Within r2SCAN, Li2HfH4 in R-3m is found to have a calculated energy gap of 0.00 eV.
TiCaB4 in #191 was studied in PBE, where its calculated energy gap equals 0.00 eV.
cesium hexachloroplumbate(IV) (Cs2PbCl6) in #164 was studied in HSE06, where its calculated energy gap equals 2.49 eV.
Within HSE06, tin monoxide (SnO) in #29 is found to have a calculated energy gap of 2.34 eV. As measured, SnO (P4/nmm) has a band gap of 0.7 eV.